Calculated properties

Compound  Space group  System  observed  Theory  Remark  Result
Mg3ZnO4  R-3m  -  -  MACE-MPA-0+D3(BJ) (machine-learned potential)  -  cell volume per atom 9.5 Å³/atom
dhcp silver  -  (0001)-oriented surface, film thickness 7.0 Å  Ag (Fm-3m): mean surface energy 1.14 J/m² (crystal-vapor)  revPBE  doubtful: it includes the strain energy of another functional's geometry  surface energy per unit area 0.62 J/m²
Br6 Cd1 Ge1  R3  two-dimensional (2D) nanosheet, N = 3 layers  -  LDA  doubtful  ionisation energy 6.77 eV
O12 Si3 Ti1 Zr2  P2  -  -  HSE06  doubtful: it includes the strain energy of another functional's geometry  alloy formation enthalpy from the P2 parent compounds TiSiO$_{4}$ and ZrSiO$_{4}$ -8.652 meV per atom
Bi1 Sb1 Te3  R3m  two-dimensional (2D) nanosheet, N = 3 layers  -  r2SCAN+D4  doubtful  electron affinity 4.39 eV
Sb1 Zr1  -  (001)-oriented film, roughly 8 Å in thickness, outermost Sb sites occupied by Pb  -  PBE  -  E$_{vac}$ − E$_{F}$ 3.81 eV
defect chalcopyrite CdAl2Se4  I-4  -  optical gap 2.95 eV (assuming a direct transition, at room temperature, by optical transmittance and reflectance, on a single crystal)  PBEsol  -  theoretical electronic band gap 2.04 eV
hydrophilite (calcium chloride)  -  -  volume 28.09 Å³/atom (diffraction)  LDA  -  cell volume per atom 25.8 Å³/atom